## scheelite-type HfSiO4 (I41/a)
DFT-PBEsol results
average volume per atom: 9.6 A^3/atom
observed: HfSiO4 (I41/amd): volume 10.73 Å³/atom (diffraction)

## V3CrO8 (C2/m), biaxial ε_∥ = +3%, (100) plane
DFT-PBE results
average volume per atom: 10.2 A^3/atom

## CoRu3Si8 (Pmmm)
MACE-MPA-0 (machine-learned potential) results
remark: doubtful: it relaxed to a cell whose proportions differ from the given one's by over 8%
average volume per atom: 14.4 A^3/atom

## WCo6 (I4/mmm)
PET-OMat-S (machine-learned potential) results
average volume per atom: 11.6 A^3/atom

## Mg3P2 (trimagnesium diphosphide) (P-3m1), biaxial ε_∥ = -1%, (0001) plane
DFT-PBEsol results
average volume per atom: 18.9 A^3/atom
observed: unstrained Mg3P2 (Pn-3m): volume 20.75 Å³/atom (diffraction)

## GaAlNAs (P3m1), biaxial ε_∥ = +0.8%, (0001) plane
PET-MAD-S 1.6 (machine-learned potential) results
average volume per atom: 16.2 A^3/atom

## Co3Si (P63/mmc), (0001)-layered antiferromagnetic order
DFT-PBEsol results
average volume per atom: 10.1 A^3/atom

## MgCd2ZnS4 (P3m1), biaxial ε_∥ = +0.5%, (0001) plane
PET-OMAD-S (machine-learned potential) results
average volume per atom: 22.9 A^3/atom

## Nb3TaO8 (C222), -1% biaxial strain in the (100) plane
DFT-PBEsol results
average volume per atom: 11.6 A^3/atom

## Fe2Co4InSi (R-3m)
PET-OMat-S (machine-learned potential) results
average volume per atom: 12.2 A^3/atom

## Si2SnGe (P31m)
GFN1-xTB (tight binding) results
average volume per atom: 24.8 A^3/atom

## HfZrTi2O8 (P2)
MACE-MPA-0 (machine-learned potential) results
average volume per atom: 11.6 A^3/atom

## PbSnO2Se (I4mm)
DFT-PBEsol results
average volume per atom: 17.5 A^3/atom

## TaTiN2 (P4/mmm), +2.4% biaxial strain in the (001) plane
DFT (LDA) results
average volume per atom: 10.2 A^3/atom

## Cd2SSe (R3m), R3m-ordered, unlike-pair fraction 12%
Stillinger-Weber (force field) results
average volume per atom: 26.2 A^3/atom

## β-silver orthovanadate, external pressure of 4 GPa
DFT-PBE results
average volume per atom: 15.0 A^3/atom
observed: Ag3VO4 (C2/c) at ambient pressure: volume 14.55 Å³/atom (153 K, diffraction)